DFT results

HSE06 predicts that YScIn$_2$N$_4$ in P$\bar{4}$2m has a calculated minimum direct band gap of 2.513 eV.
evGW@r²SCAN predicts that rock-salt PbSe has a calculated minimum direct band gap of 0.838 eV. In experiments on it, the smallest direct gap is 0.29 eV (rocksalt, 300 K, direct).
WC gives Ba$_2$AgSb in R3m a calculated minimum direct band gap of 0.791 eV.
PBEsol predicts that ordered Cd$_{0.25}$Zn$_{0.75}$S$_{0.75}$Te$_{0.25}$ in P3m1 (under 1 GPa) has a calculated minimum direct band gap of 0.182 eV.
r2SCAN gives LuInSb$_2$O$_8$ in Cm a calculated minimum direct band gap of 2.541 eV.
B3PW91 gives CsKPdCl4 in Pmmm (-3% biaxial strain in the (001) plane) a calculated minimum direct band gap of 3.477 eV.
HSE06 gives ScMoN3 in Ama2 a calculated minimum direct band gap of 2.327 eV.
HSE06 gives CaCdSi2N4 in I-4 (on the lattice of CaZnSi2N4) a calculated minimum direct band gap of 4.569 eV.
HSE06 gives ordered Ga$_{0.8}$Al$_{0.2}$P$_{0.2}$As$_{0.8}$ in R3m ((0001) in-plane biaxial strain of -1.5%) a calculated minimum direct band gap of 1.711 eV, an energy difference ΔE with respect to the unstrained lattice of 5.741 meV/atom and a mean in-plane normal stress in the tension-positive convention of -2.800 GPa.
PBE0 gives ordered BeSn$_{0.5}$Si$_{0.5}$P$_2$ in I$\bar{4}$ a calculated minimum direct band gap of 2.564 eV.
PBEsol predicts that Na$_2$BiInS$_4$ in P2/m (using the Na$_2$BiInSe$_4$ cell parameters) has a calculated minimum direct band gap of 1.585 eV.
HSE06 gives ordered Mg$_{0.25}$Cd$_{0.75}$S in P3m1 ([0001] axis strained uniaxially by -1.5%) a calculated minimum direct band gap of 2.570 eV, an energy difference ΔE with respect to the unstrained lattice of 1.148 meV/atom and a uniaxial stress (tension positive) of -0.969 GPa.
MN15 gives NaSnAs in P6$_3$mc a calculated minimum direct band gap of 2.261 eV. In the lab, it shows a smallest direct gap of 0.76 eV (powder, diffuse reflectance).
r2SCAN predicts that ordered YSc$_{0.5}$Ga$_{0.5}$N$_2$ in Pmmm has a calculated minimum direct band gap of 0.856 eV.
HSE06 gives ordered In$_{0.25}$Al$_{0.75}$P$_{0.5}$As$_{0.5}$ in P$\bar{4}$m2 ([110] axis strained uniaxially by -1%) a calculated minimum direct band gap of 2.013 eV.
HSE06 predicts that SnZrCl$_6$ in R$\bar{3}$ (uniaxial ε_[0001] = +1.6%, ε$_⊥$ = 0) has a calculated minimum direct band gap of 3.402 eV, an energy difference ΔE with respect to the unstrained lattice of 0.622 meV/atom and a uniaxial stress (tension positive) of 0.423 GPa.
DSH predicts that Sc2InAlN4 in Pm (+1% uniaxial strain along [010]) has a calculated minimum direct band gap of 3.583 eV.
HSE06 gives RbTcF$_6$ in Fm$\bar{3}$m ((110) in-plane biaxial strain of +1%) (remark: doubtful) a calculated minimum direct band gap of 2.138 eV.
MVS gives K$_5$AuO$_2$Te in P4/mmm a calculated minimum direct band gap of 1.771 eV.
optB88-vdW predicts that CdMgZnSSe$_2$ in Cc ([010] axis strained uniaxially by -0.75%) has a calculated minimum direct band gap of 1.519 eV.
HSE06+D3 gives GaSbSe$_4$ in P$\bar{4}$2c a calculated minimum direct band gap of 2.375 eV.
MN12-SX predicts that CsRbAgSb in Ama2 (+3% biaxial strain in the (001) plane) has a calculated minimum direct band gap of 1.197 eV.
HISS gives ordered Y$_2$Se$_{1.5}$S$_{0.5}$Te in C2 a calculated minimum direct band gap of 2.861 eV.
GW (G₀W₀@HSE06) predicts that chalcopyrite CuGaS2 in I-42d (+0.75% biaxial strain in the (001) plane) has a calculated minimum direct band gap of 2.096 eV. When unstrained CuGaS2 (chalcopyrite, I-42d) is measured, the band gap is 2.38 eV (298 K).
HSE06 predicts that ordered Mg$_{0.5}$Cd$_{0.25}$Zn$_{0.25}$O in P$\bar{4}$m2 (under 2 GPa) has a calculated minimum direct band gap of 2.951 eV.
r²SCAN+SOC gives Cu$_3$TaS$_2$Te$_2$ in Cmm2 ([010] axis strained uniaxially by -1.5%) a calculated minimum direct band gap of 1.771 eV.
evGW@r²SCAN predicts that BaTiF$_6$ in R$\bar{3}$m (uniaxial ε_[11$\bar{2}$0] = +2.4%, ε$_⊥$ = 0) has a calculated minimum direct band gap of 11.01 eV.
HSE06 gives MgTiRhGa in F$\bar{4}$3m a calculated minimum direct band gap of 1.834 eV.
r²SCAN0 predicts that Ti$_3$N$_4$ in C2/m has a calculated minimum direct band gap of 2.134 eV.
QSGW predicts that SnSi5 in I-4m2 has a calculated minimum direct band gap of 0.992 eV.
HSE06 predicts that MgZn$_2$O$_3$ in I4/mmm ((001) in-plane biaxial strain of -1.6%) has a calculated minimum direct band gap of 4.504 eV. In experiments on MgZn2O3 (alloy, P63mc), the band gap is 3.99 eV (film, optical transmission).
HISS gives TiSn$_2$S$_3$Se$_3$ in R3 a calculated minimum direct band gap of 1.536 eV.